Simulation summary

Ga3PAs2 (space group P3m1), (11-20) surface, 7.9 Å film by PBE0@PBE -> electron affinity (EA) 3.48 eV
nickel (space group Fm-3m, #225) by WC -> net magnetization 0.63 μB per atom [observed: saturation moment per atom 0.6 μB (bulk value)]
(100) Ag1 Ti1 surface (space group P4/nmm, #129), 5.7 Å slab by optB86b-vdW -> near-Fermi-level density of states (DOS, window half-width ≈ 0.2 eV) 1.098 states/eV per atom
(11-20) wurtzite indium nitride surface (space group P63mc, #186), 5.4 Å slab by PW91 -> electron affinity (EA) 4.89 eV [observed: InN (P63mc): electron affinity 5.8 eV]
Rh3Al (space group P63/mmc), neutral Rh vacancy, 24-atom cell, Rh-rich by DFT-r2SCAN -> defect formation energy 1.69 eV
(100) Cu2Sb-type manganese aluminum germanide surface, 5.8 Å slab by DFT-PBEsol -> near-Fermi-level density of states (DOS, window half-width ≈ 0.2 eV) 0.785 states/eV per atom, spin polarization around the Fermi energy -21.58 %, largest single-site spin moment (m_max) 2.362 μB
Cd2HgSeTe2 (space group P3m1) by DFT-PBEsol -> bulk elastic modulus 44 GPa
(100) Al1 B2 N3 surface (space group I-4m2, #119), 4.1 Å slab by DFT-PBEsol -> electron affinity (EA) 5.27 eV
C1 Ge1 Si2 (space group P63mc, #186), N_{C} defect, on 1 of 8 sublattice sites by revTPSS (remark: doubtful: it includes the strain energy of another functional's geometry) -> substitution energy E_sub 0.15 eV
rutile (titanium dioxide), (001) surface, 5.9 Å slab by DFT-HSE06 -> electron affinity (EA) 3.54 eV [observed: TiO2 (rutile, P42/mnm): electron affinity 4 eV]
Nb1 S2 Se2 W1 (space group Cm, #8), 2D form, 2L by PBE+D3(BJ) (remark: doubtful) -> work function 5.37 eV
InGa3PBi3 (space group R3m) by DFT-r2SCAN -> near-Fermi-level density of states (DOS, window half-width ≈ 0.4 eV) 0.111 states/eV per atom
Sc2AlN3 (space group P-3m1), (10-10) surface, 8.1 Å film by DFT-PBE -> average nearest-neighbor distance ⟨dNN⟩ 2.010 angstrom, separation of the film's two opposite outermost atomic planes 6.789 angstrom, smallest interatomic separation 1.895 angstrom
CaCl2-type germania, N_{O} defect, doped at 1 in 16, biaxially strained by -1% in the (100) plane by DFT-PBEsol (remark: doubtful) -> largest single-site spin moment (m_max) 0.298 μB
thortveitite-type In2Ge2O7 (space group C2/m) by PET-OMAD-S (machine-learned potential) -> volume per atom 13.0 Å³ per atom [observed: volume 12.54 Å³/atom (diffraction)]
Ca4 Hf1 O12 Sn3 (space group P-1, #2) by HSE06@PBE -> calculated bandgap 5.17 eV